| compound | space group | functional | calculated smallest direct gap [eV] | experiment |
|---|---|---|---|---|
| w-BN | P63mc | TASK | 9.759 | BN (hexagonal (layered), P63/mmc): smallest direct gap 6.42 eV (film, 300 K, photocurrent excitation spectroscopy) |